BaAgSi(11-20) slab [P6<sub>3</sub>/mmc, no. 194], 4.4 Å slab by HSE06 hybrid DFT -> calculated VBM–CBM gap 0.00 eV
ScTaRuIr [F-43m, no. 216] by optB88-vdW -> DOS near E<sub>F</sub> (about ±0.4 eV) 0.852 states/eV per atom
MgCd<sub>4</sub>Zn<sub>3</sub>O<sub>8</sub> [P3m1, no. 156], neutral zinc on the cadmium site (site 2 of 4), 48-atom supercell, referenced to the pure elements by r2SCAN+D3(BJ) (remark: doubtful: it includes the strain energy of another functional's geometry) -> E<sub>f</sub> -1.00 eV
NiAg2Cu4 [Cm] by PBEsol+DMFT -> maximum long-time d-shell magnetic moment in the paramagnetic phase 0.184 μ_B, largest unscreened (instantaneous) d-shell local moment 0.968 μ_B, mass enhancement factor 1.391
stannite CuMn<sub>2</sub>InSe<sub>4</sub>, neutral copper on the manganese site, 32-atom supercell, referenced to the pure elements by r2SCAN meta-GGA -> E<sub>f</sub> 1.59 eV
Ag<sub>5</sub>Cu<sub>4</sub> [Fmm2, no. 42] by r2SCAN meta-GGA -> lattice parameter a 3.917 Å, b 11.85 Å, c-axis length 11.45 Å, density ρ 9.921 g/cm^3, average distance from each atom to its closest neighbor 2.623 Å, shortest interatomic contact 2.571 Å
Ni<sub>5</sub>CuAl<sub>4</sub>(1 0 1) slab [P4/mmm, no. 123], 11.3 Å slab by DFT (PBEsol) -> surface energy σ 2.51 J/m²
Ru<sub>2</sub>RhAl<sub>3</sub> [P4/mmm, no. 123], manganese incorporated on the rhodium sublattice, 1 out of 4 by r2SCAN+rVV10 -> substitutional energy 1.40 eV
HfTi<sub>5</sub>N<sub>6</sub> [P4/mmm, no. 123], sulfur incorporated on the nitrogen sublattice (site 3 of 4), 1 out of 24 by MS-PBEl (remark: doubtful: it includes the strain energy of another functional's geometry) -> substitutional energy 2.52 eV
VCo<sub>2</sub>Ge [I4/mmm, no. 139] by DFT (PBEsol) -> magnetization M 0.70 Bohr magnetons per atom
Ti<sub>7</sub>Co<sub>6</sub> [R-3m, no. 166] by PBEsol+DMFT -> maximum long-time d-shell magnetic moment in the paramagnetic phase 0.171 μ_B, largest unscreened (instantaneous) d-shell local moment 1.655 μ_B, mass enhancement factor 1.266
Ti<sub>2</sub>Pd<sub>2</sub>GaBi(1 1 0) slab [I-42d, no. 122], 6.5 Å slab by DFT (PBEsol) -> calculated VBM–CBM gap 0.00 eV
ScAlN<sub>2</sub>(1 0 0) slab [P4/nmm, no. 129], 12.3 Å slab by optB88-vdW (remark: doubtful: it includes the strain energy of another functional's geometry) -> surface energy σ 2.66 J/m²
Cd<sub>2</sub>Hg<sub>2</sub>SSe<sub>3</sub> [R3m, no. 160], tellurium incorporated on the selenium sublattice (next to 3 Cd and 1 Hg), 1 out of 12 by optB88-vdW (remark: doubtful: it includes the strain energy of another functional's geometry) -> substitutional energy 0.56 eV
Ti<sub>2</sub>Ta<sub>2</sub>Ru<sub>3</sub>Cu(11-20) slab [R3m, no. 160], 6.6 Å slab by DFT (PBEsol) -> DOS near E<sub>F</sub> (about ±0.2 eV) 0.849 states/eV per atom
Sc<sub>4</sub>BBi<sub>2</sub>(0 0 1) slab [I4/mmm, no. 139], 15.0 Å slab by SevenNet-l3i5 (machine-learned potential) -> surface energy σ 0.51 J/m²
Ta<sub>6</sub>Ru<sub>7</sub>(10-11) slab [R-3m, no. 166], 4.4 Å slab by DFT (PBEsol) -> work function Φ 4.26 eV
ZrS<sub>2</sub>Br<sub>2</sub>, neutral zirconium vacancy in a sheet, 30 atoms/cell by HISS -> ionization potential (IP) 6.82 eV
Pb2RuBiO6, (001) film, about 8 Å thick (on the ordered crystal's own axes), with Ba for the outermost Pb by HSE06 hybrid DFT -> ionization potential (IP) 3.34 eV
Sc3Ga5N8 [I-4m2] by DFT (PBEsol) -> V/N 12.4 Å^3/atom
K<sub>2</sub>SrPbGe<sub>2</sub>O<sub>7</sub> [P3, no. 143] by DFT-LDA -> V/N 17.0 Å^3/atom
BaMgBiF [P4/nmm, no. 129], silver incorporated on the magnesium sublattice, 1 out of 8 by HSE06 hybrid DFT -> calculated largest E<sub>g</sub> near the Fermi energy 1.273 eV, calculated occupied-unoccupied gap 0.000 eV, max. atomic spin moment m<sub>s</sub> 0.116 μ_B [lab value: undoped BaMgBiF (LaOAgS-type (1111) tetragonal, P4/nmm): band gap 0.9 eV (powder, diffuse reflectance)]
LuGaC [P21/m] by DFT (PBEsol) -> B<sub>0</sub> 116 GPa
HfZrRuCo [F-43m, no. 216] by DFT-LDA -> DOS near E<sub>F</sub> (about ±0.2 eV) 0.812 states/eV per atom, ⟨v<sub>F</sub>⟩ 3.377 10⁵ m/s, spin polarization around the Fermi energy 6.13 %, max. atomic spin moment m<sub>s</sub> 0.621 μ_B
BiSbIn2O6 [R3] by r2SCAN meta-GGA -> V/N 15.0 Å^3/atom
Ag<sub>5</sub>Cu<sub>2</sub>(11-20) slab [R-3m, no. 166], 4.2 Å slab by r2SCAN meta-GGA -> work function Φ 4.19 eV
WGe2 [P6222] by SCAN -> calculated VBM–CBM gap 0.00 eV
pyrite PdN<sub>2</sub>(1 1 0) slab, 3.4 Å slab by r2SCAN meta-GGA (remark: doubtful: the gap is so narrow that the bands may be crossed or inverted) -> calculated minimum direct energy gap 0.784 eV
MgTe [R-3m], sheet, 2 layers by DFT-LDA -> cleavage energy E<sub>cl</sub> 0.13 J/m²
Y<sub>2</sub>ZnIn(1 1 0) slab [Fm-3m, no. 225], 10.3 Å slab by r2SCAN+SOC (remark: doubtful) -> DOS near E<sub>F</sub> (about ±0.2 eV) 0.875 states/eV per atom
La5Ir2Sb [Fmmm], neutral La vacancy (3-fold site), 32-atom cell, from the pure elements by DFT (PBEsol) -> E<sub>f</sub> 1.93 eV
Co2AuCu3Sn6 [P312], Fe substituting for Co (next to 2 Cu and 6 Sn), 1 in 6 by MS0 -> DOS near E<sub>F</sub> (about ±0.4 eV) 0.412 states/eV per atom, spin polarization around the Fermi energy 1.13 %, total spin moment m<sub>s</sub> of the cell 1.563 μ_B, max. atomic spin moment m<sub>s</sub> 1.852 μ_B